DFT results

Ni2Si (I4/mmm), (310) surface, no spin by DFT-r2SCAN -> surface energy γ 1.73 J m-2
Po1 Ti1 (No. 194) by DFT-r2SCAN -> formation energy -0.39 eV/atom
tantalum cobalt nitride (Ta$_{4}$Co$_{2}$N) (No. 227) by DFT-r2SCAN -> net magnetization 0.43 μ_B/atom
Al8Si (I4/mmm) by DFT-r2SCAN -> B$_{0}$ 93 GPa
zirconium titanium nitride (Zr$_{2}$TiN) (No. 71) by DFT-r2SCAN -> net magnetization 0.00 μ_B/atom
Ta2Mo2C3 (R-3m) by DFT-r2SCAN -> formation energy -0.43 eV/atom
LaMg4Ag2 (P42/mnm), (310) surface by DFT-r2SCAN -> work function φ 3.35 eV
nickel gallium sulfide (Ni$_{2}$GaS$_{3}$) (No. 9) by DFT-PBEsol -> G-modulus 20 GPa, Young's modulus (Y) 57 GPa
holmium nickel germanide (HoNiGe$_{3}$) (No. 65) by DFT-r2SCAN -> mass density 8.32 g cm⁻³, energy relative to competing phases -14 meV per atom, DOS at the Fermi level 0.25 per eV per atom
tetradymite Bi$_{2}$Te$_{2}$S by DFT-HSE06 -> theoretical bandgap 0.80 eV [lab value: band gap 0.22 eV (polycrystal, from the Seebeck coefficient against temperature)]
reidite (ZrSiO4) (I41/a) by DFT-HSE06 -> theoretical E$_{g}$ (direct) 6.08 eV, theoretical band gap with SOC 5.97 eV [lab value: ZrSiO4 (amorphous): band gap 6.0 eV]
magnesium cobalt boride (Mg$_{2}$Co$_{5}$B$_{4}$) (No. 55) by DFT-r2SCAN -> volume 9.4 A^3/atom
Zn3Ga2Se6 (C2) by DFT-HSE06 -> net magnetization 0.00 μ_B/atom
HgSnS3 (Cmc21) by r²SCAN+rVV10, harmonic -> lowest optical phonon frequency ω$_{opt}$(Γ) in r2SCAN (< 0 if imaginary) 22 1/cm, r2SCAN wavenumber of the highest optical mode at Γ excluding the non-analytical term 356 1/cm, min. cell-doubling phonon freq. (r2SCAN, imaginary as negative) 6 1/cm, largest imaginary phonon frequency (r2SCAN, given as negative, 0 if none) 0 1/cm, r²SCAN maximum phonon frequency ω$_{max}$ 359 1/cm, ⟨ω$_{ph}$⟩ (r2SCAN) 181 1/cm
silver scandium oxide (AgScO$_{2}$) (No. 194), temperature: 300, bands: hse06, carriers: holes, doping: 19 by strained cells' levels (r²SCAN, without spin-orbit coupling) -> DP constant for holes 2.6 eV
tetragonal BaWO$_{4}$, gap: own, wavelength: 2000, height: 400 by r²SCAN, with independent particles -> maximum principal index of refraction at λ = 2000 nm 1.96
strontium aluminum tantalum oxide (SrAlTaO$_{5}$) (No. 15), (100) slab by DFT-r2SCAN -> ionization potential 5.86 eV
Ge5Te6 (C2/c), temperature: 300 by DFT-r2SCAN -> κ$_{L}$ along c at 300 K (r2SCAN-BTE) 0.50 W/mK
K3 Sb1 Se4 (No. 161) by r²SCAN+rVV10 -> phonon thermal conductivity κ$_{ph}$ in the direction where it is highest, from the Boltzmann equation with r2SCAN at 300 K 0.35 W/mK, relative increase in κ$_{ph}$ at T = 300 K with all elements monoisotopic (r²SCAN including dispersion forces) 0.9 %
rubidium tungsten oxide (Rb$_{2}$WO$_{4}$) (No. 62), (013) slab by DFT-r2SCAN -> surface energy γ 0.25 J m-2
Ti3MnCo4 (R-3m) by r²SCAN, with independent particles -> film k at 193 nm 2.16, n$_{film}$(193 nm) 0.78, thickness giving an optical density (OD) of 3 at a wavelength of 193 nm 53 nm
CuIn2AsTe2 (I-4m2) by Boltzmann equation in r²SCAN+rVV10 -> Wigner coherence term as a fraction of the total lattice thermal conductivity at 300 K (r2SCAN, Boltzmann transport) 1.00 %, r2SCAN+rVV10 anisotropy ratio (max/min) of the lattice thermal conductivity at 300 K 1.5, lowest directional κ$_{L}$ at 300 K (r2SCAN+vdW) 6.48 W/mK, average frequency-normalised phonon broadening at 300 K from r2SCAN including dispersion interactions 1.4 %, Tr(κ$_{L}$)/3 at 300 K from DFT (r2SCAN) and the Boltzmann transport equation 8.65 W/mK
zirconium tin oxide (ZrSnO$_{4}$) (No. 13), temperature: 900, bands: hse06, carriers: holes, doping: 19 by phonons at Γ and the response to a field (r²SCAN) -> static relative permittivity supplied to AMSET 18.2, effective energy of the polar optical phonons 75 meV
zirconium titanium carbide (Zr$_{2}$TiC$_{3}$) (No. 164), pair: Ti Zr by a learned potential, in random cells that it relaxed and DFT didn't -> MLIP ordering energy (MLIP-relaxed cells, no DFT relaxation) 13 meV per atom
zinc-blende AlAs (No. 216) by r²SCAN+rVV10 -> mass density 3.72 g cm⁻³, energy relative to competing phases -608 meV per atom, E$_{coh}$ 4.01 eV/atom [lab value: density 3.76 g/cm³ (zincblende), cohesive energy 179 kcal/mol, or 3.88 eV per atom (zincblende)]
Fe2 O12 Se4 Sr1 (No. 10) by r²SCAN+U -> largest atom-resolved magnetic moment 4.02 Bohr magnetons, saturation magnetic polarisation J$_{s}$ 0.00 T, min(E$_{non}$-FM) − E$_{FM}$ -11 meV per magnetic atom
wolframite-type ScTaO$_{4}$, temperature: 300 by DFT-r2SCAN -> κ$_{L}$ along c at 300 K (r2SCAN-BTE) 11.85 W/mK, κ$_{L}$(isotopically pure)/κ$_{L}$(natural) − 1 (r2SCAN, 300 K) 0.05 %
Al1 Cu1 P2 S6 (No. 146) by r²SCAN+rVV10 -> B$_{0}$ 37 GPa
Li$_{2}$CuSn intermetallic (No. 225) by r²SCAN, from the Fermi surface -> average unscreened plasma frequency 7.51 eV
gallium telluride (Ga$_{2}$Te$_{5}$) (No. 87) by a fit to the RPA's screening (on r²SCAN's bands) -> inverse screening radius 1.16 Å⁻¹
Cd1 Po1 (No. 216) by HSE06, intrinsic part, bands filled at 300 K -> spin Hall conductivity σ$_{SH}$ from the HSE06 hybrid functional -3 ħ/e S/cm, HSE06 intrinsic SHC for a spin current polarized along its flow direction 0 ħ/e S/cm
magnesium cadmium telluride (Mg$_{3}$CdTe$_{4}$) (No. 215) by r²SCAN+rVV10 -> max. k_t² 0.5 %, d$_{33}$,max 4.2 pC/N, maximum longitudinal piezoelectric constant e$_{33}$ 0.16 C m⁻², maximum effective transverse piezoelectric coefficient e$_{31}$,f 0.14 C m⁻², largest g$_{33}$ over all crystal orientations 58.6 mV m/N, maximum energy harvesting figure of merit e$_{31}$,f²/ε 0.3 GPa